Calculated properties

Q: What does HSE06@PBE give for the Cd2SeTe(11-20) surface (P3m1) (4.4 Å thick film)?
A: The ionization potential is 6.2 eV.

Task: estimate the PBEsol result for a (001)-cut slab of Fe2Co (thickness ≈ 12 Å, indexed as {110} in the underlying cubic cell).
Answer: work function 4.6 eV

Task: estimate the PBE result for a (110)-oriented surface of NaH (sodium hydride) (Fm-3m) (3.4 Å thick film).
Answer: slab thickness between the outermost nuclei 1.485 Å and shortest interatomic distance 2.180 Å

Task: estimate the PW91 result for the W2Mo(001) surface (I4/mmm) (14.2 Å thick film) (remark: doubtful: it includes the strain energy of another functional's geometry).
Answer: E_surf 4.0 J m⁻²

Task: estimate the optB88-vdW result for a neutral Sn self-interstitial in HgSnNP (P3m1) (36-atom supercell, elemental reference states) (remark: doubtful: it includes the strain energy of another functional's geometry).
Answer: formation energy E_f 0.5 eV

Q: What does HSE06 give for a sheet of MoTe4Br (P-1) (1 layer)?
A: The calculated minimum vertical band gap is 1.644 eV.

Q: What does HSE06@PBE give for the Ga3P2As(100) surface (I-4m2) (5.8 Å thick film)?
A: The conduction band minimum below the vacuum level is 4.7 eV.

Task: estimate the PBEsol result for a neutral Mg antisite on the Y site in C14 Mg2Y (Y-rich environment, 36 atoms per supercell).
Answer: formation energy E_f 0.3 eV

Q: What does PBEsol give for a neutral Ti vacancy in HfZrTiN3 (P3m1) (24-atom cell)?
A: The average outward relaxation of the first-neighbor shell around the defect is 0.089 Å and the max. displacement of host atoms is 0.094 Å.

In experiments on SrZnO2 (Pnma), the band gap is 3.95 eV (nanostructure, optical absorption edge).
Q: What does vdW-DF-C09 give for a (001)-oriented surface of SrZnO2 (strontium zinc oxide) (Pnma) (5.6 Å thick film)?
A: The calculated VBM–CBM gap is 2.6 eV.

Q: What does PBE give for NbRu2Al (P4/mmm)?
A: The lowest q = 0 optical phonon frequency ν_opt (minus sign if imaginary) is 152.0 cm^-1.

Experiment gives ZrGeTe4 (Cmc21) an optical gap of 0.5 eV (roughly, an indirect gap, at room temperature, from a Tauc plot, on bulk flakes).
Q: What does PBE0@PBE give for the ZrGeTe4(110) surface (Cmc21) (7.7 Å thick film)?
A: The calculated VBM–CBM gap is 1.6 eV.